DFT results

Compound	Symmetry	Case	measured	Method	Result
Zr2TiSiO8	I-4m2	Bi(Ti), 1-in-4 replacement	-	PBE	lattice parameter a 6.781 Å; cell parameter along the c axis 6.296 Å; average distance from the impurity site to the 4 nearest atoms 2.110 Å; volumetric strain based on volume per atom 1.479 %
β-brass (CuZn)	Pm-3m	-	a = 2.956 Å (CsCl type (B2)), density = 8.32 g/cm³ (zhanghengite, calculated from X-ray cell)	PBE	lattice parameter a 2.967 Å; mass per unit volume 8.199 g/cm3; average nearest-neighbor distance 2.569 Å; minimum nearest-neighbour distance 2.569 Å
Cu2TlTe2	I4/mmm	-	c = 15.21 Å (single crystal, single-crystal X-ray diffraction)	PBEsol	lattice parameter a 3.912 Å; cell parameter along the c axis 15.31 Å
SnSiGe2	P3m1	-	-	PBE	lattice parameter a 4.156 Å; cell parameter along the c axis 6.890 Å; mass per unit volume 4.705 g/cm3; average nearest-neighbor distance 2.499 Å; smallest separation between two non-hydrogen atoms 2.438 Å
In2Ga2STe3	P3m1	Mg substituting for In (next to 1 In and 3 S), 12.5% Mg	-	r²SCAN+D3(BJ)	lattice parameter a 4.091 Å; cell parameter along the c axis 16.72 Å; average distance from the impurity site to the 4 nearest atoms 2.586 Å; volumetric strain based on volume per atom -1.271 %
Hf2WTiC4	C2/m	-	-	PBE	lattice parameter a 10.55 Å; unit cell dimension b 3.176 Å; cell parameter along the c axis 5.499 Å
Cd3SSe2	Cm	-	-	r²SCAN	lattice parameter a 15.79 Å; unit cell dimension b 4.281 Å; cell parameter along the c axis 10.18 Å; lattice parameter β (conventional cell) 105.3 deg
MgTaNbO6	P4_2nm	-	-	PBE	lattice parameter a 4.772 Å; cell parameter along the c axis 9.236 Å
Li2CuSn	F-43m	-	a = 6.279 Å (powder X-ray diffraction)	r²SCAN	lattice parameter a 6.251 Å
TiMo2ReS8	Pmm2	Se substituting for S (next to 2 Mo and 1 Ti), 1 in 16	-	PBE+D3(BJ)	lattice parameter a 3.194 Å; unit cell dimension b 11.74 Å; cell parameter along the c axis 5.542 Å; average distance from the impurity site to the 3 nearest atoms 2.527 Å; volumetric strain based on volume per atom 1.253 %
Ba3TaTi2O9	P2/m	-	-	PBEsol	lattice parameter a 5.672 Å; unit cell dimension b 4.011 Å; cell parameter along the c axis 8.966 Å
TiFeS2	P-3m1	-	-	PBE	lattice parameter a 3.352 Å; cell parameter along the c axis 5.970 Å; mass per unit volume 4.796 g/cm3; average nearest-neighbor distance 2.433 Å; mean bond length at the Ti site for 6-fold coordination 2.467 Å
Na2Mn3O7	P-1	H substituting for O (site 5 of 7), 1 in 14	-	PBEsol	lattice parameter a 6.656 Å; unit cell dimension b 6.785 Å; cell parameter along the c axis 7.534 Å; average distance from the impurity site to the 4 nearest atoms 2.011 Å; volumetric strain based on volume per atom 0.152 %
aluminium selenide	R3	-	-	r²SCAN	lattice parameter a 6.702 Å; cell parameter along the c axis 19.28 Å
chalcopyrite CdSnAs2	I-42d	-	a = 6.093 Å	PBEsol	lattice parameter a 6.111 Å; cell parameter along the c axis 12.01 Å
scheelite-type lead(II) tungstate	I4_1/a	-	a = 5.44, c = 12.01 Å (tetragonal), density = 8.28 g/cm³ (tetragonal)	r²SCAN	lattice parameter a 5.491 Å; cell parameter along the c axis 12.02 Å; mass per unit volume 8.341 g/cm3; average nearest-neighbor distance 1.933 Å; mean bond length at the W site for 4-fold coordination 1.798 Å
KLiNb2O6	R3	-	-	PBE	lattice parameter a 5.643 Å; cell parameter along the c axis 14.20 Å; mass per unit volume 4.170 g/cm3; average nearest-neighbor distance 1.985 Å; mean bond length at the Nb site for 3-fold coordination 1.883 Å
Ba3NP	Pm-3m	-	-	r²SCAN	lattice parameter a 5.377 Å; mass per unit volume 4.881 g/cm3; average nearest-neighbor distance 2.911 Å; mean bond length at the P site for 12-fold coordination 3.802 Å
cubic Laves phase LaIr2	-	Cu(Ir), with 25% copper	-	PBE	lattice parameter a 7.690 Å; average distance from the impurity site to the 6 nearest atoms 2.663 Å; volumetric strain based on volume per atom -2.119 %
Rb2FBr	P4/mbm	-	-	PBE	lattice parameter a 8.108 Å; cell parameter along the c axis 3.937 Å; mass per unit volume 3.462 g/cm3; average nearest-neighbor distance 2.965 Å; mean bond length at the Br site for 14-fold coordination 3.780 Å
NbSi2	P3112	-	-	PBE	lattice parameter a 4.809 Å; cell parameter along the c axis 6.613 Å
orthorhombic platinum silicide	Pnma	Ge(Si), with 25% germanium	-	PBEsol	lattice parameter a 5.629 Å; unit cell dimension b 3.630 Å; cell parameter along the c axis 5.958 Å; average distance from the impurity site to the 8 nearest atoms 2.655 Å; volumetric strain based on volume per atom 2.196 %
silicon carbide	P6_3/mmc	-	SiC (4-layer polytype, P63mc): density = 3.19 g/cm³ (ceramic, sintered, mixed 4H/6H, powder with 0.22 wt% O)	PBEsol	lattice parameter a 2.852 Å; cell parameter along the c axis 4.733 Å; mass per unit volume 3.995 g/cm3; average nearest-neighbor distance 2.027 Å; minimum nearest-neighbour distance 2.027 Å
InGa2PAs2	Cm	Ge(P), 1-in-5 replacement	-	r²SCAN	lattice parameter a 7.040 Å; unit cell dimension b 12.21 Å; cell parameter along the c axis 4.060 Å; average distance from the impurity site to the 4 nearest atoms 2.487 Å; volumetric strain based on volume per atom 0.824 %